Calculated properties

Q: What does GFN1-xTB (tight binding) give for wurtzite AsGa in P63mc, #186 (cell parameters taken from AlAs)?
A: The elastic constant C44 is 24.78 GPa, the Poisson's ratio (Hill average) is 0.349, the longitudinal speed of sound in a polycrystal is 5.013 km/s, the transverse speed of sound in a polycrystal is 2.413 km/s and the elastic Debye temperature is 289.6 K.
When unstrained AsGa (F-43m) is measured, the Poisson's ratio is 0.25, the longitudinal speed of sound is 5.24 km/s, the transverse speed of sound is 3.35 km/s (300 K) and the Debye temperature is 350 K.

Q: What does DFT (PBE) give for scheelite-type KO4Tc (P = 9 GPa)?
A: The volume is 14.3 Å³ per atom.
Experimentally, KO4Tc (I41/a) at ambient pressure has a volume of 16.99 Å³/atom (diffraction).

Q: What does HSEsol give for AsBiGe2Te5 in P3m1, #156 (P3m1 site ordering, fraction of unlike pairs = 20%)?
A: The theoretical band gap is 0.63 eV.

Q: What does PET-MAD-S 1.6 (machine-learned potential) give for Cu2Hg3Pt3 in P4mm, #99 (-0.5% equibiaxial strain in (001))?
A: The energy relative to the unstrained cell is 0.281 meV/atom and the mean in-plane stress, positive in tension is -0.539 GPa.

Task: estimate the DFT (PBEsol) result for BaO6SrZr2 in Amm2, #38 (+1.5% equibiaxial strain in (001)).
Answer: volume 14.7 Å³ per atom

Task: estimate the DFT-LDA result for As2MgSn in R3m, #160.
Answer: volume 26.9 Å³ per atom

Q: What does r2SCAN meta-GGA give for Co3Pt2Si10 in I4/mmm, #139 (-1% equibiaxial strain in (100))?
A: The theoretical band gap is 0.00 eV.

Q: What does DFT (PBE) give for AlGaN2 in R3m, #160?
A: The density is 4.622 g/cm³, the mean distance to the nearest neighbour is 1.918 Å, the lattice constant a is 3.164 Å, the lattice constant c is 15.50 Å and the mean distance from the Ga site to its 4 nearest neighbours is 1.960 Å.